Crystal  Space group  System  Theory  Remark  Result  experimental value
ZrSiC2  R3m  (11-20) surface, 8.3 Å film  PET-OMAD-S (machine-learned potential)  -  surface energy σ 1.3 J m-2  -
SnNiBr6  R3  -  rev-vdW-DF2  -  max. atomic spin moment ms 1.333 μB  -
HfO2  -  (001) film, about 8 Å thick, with Ge for the outermost Hf  RPBE  -  electron affinity 4.2 eV  -
Al8Te4SeS3  -  neutral Se-on-Te antisite defect (Se_Te) (site 1 of 2) in a sheet, 32-atom supercell  r²SCAN  -  thickness excluding van der Waals radii 5.087 Å; avg. 1NN radial relaxation around the defect (+ outward, − inward) -0.060 Å; max. displacement of host atoms 0.089 Å  -
GeSiO4  I41md  -  HSE06@PBE  -  calculated largest energy gap near the Fermi level 5.319 eV; calculated HOMO-LUMO gap 5.319 eV  -
SnHfSi2O8  Immm  -  GGA-PBE  -  orientationally averaged effective hole mass (harmonic average) 1.599 mₑ  -
Si3CGe2  P3m1  neutral Ge-on-Si antisite defect (Ge_Si) (next to 1 C), 24-atom supercell  GGA-PBEsol  -  avg. 1NN radial relaxation around the defect (+ outward, − inward) 0.051 Å; max. displacement of host atoms 0.058 Å  -
alpha-germanium(II) selenide  Pnma  free-standing 2D crystal, 2 ML  LDA  -  ionization potential (IP) 4.4 eV  GeSe (orthorhombic (GeS-type, Pnma)): ionisation energy = 5.47 eV (photoemission)
AlInO3 (11-20) surface  R3m  11.5 Å thick  HSEsol  -  calculated band gap 3.0 eV  -
Li3Hg (110) surface  Fm-3m  9.2 Å thick  GGA-PBE  -  DOS within ~0.2 eV of EF 0.503 states/eV per atom  -
Zr2HfN3 (001) surface  I4/mmm  20.6 Å thick  r²SCAN  -  DOS within ~0.2 eV of EF 0.338 states/eV per atom  -
Cs2Ga2Cl3F3  R3m  -  GGA-PBE  -  average volume per atom 25 Å^3/atom  -
2H-molybdenum(IV) telluride  P63/mmc  neutral native Te interstitial (Te_i), supercell size: 24 atoms, chemical potential limit: Te-rich  LDA  doubtful: it includes the strain energy of another functional's geometry  ΔEf 2.7 eV  -
In5P3Sb2  R3m  -  PBE+D3(BJ)  doubtful: it includes the strain energy of another functional's geometry  enthalpy of formation -0.1 eV/atom  -
Sr2Cl3I  P-6m2  -  LDA  -  enthalpy of formation -2.3 eV/atom  -
MoW2Si6 (001) surface  Immm  4.8 Å thick  GGA-PBE  -  nearest-neighbor distance averaged over all atoms 2.557 Å; height difference between the highest and lowest nuclei in the film 3.138 Å; shortest interatomic contact 2.551 Å  -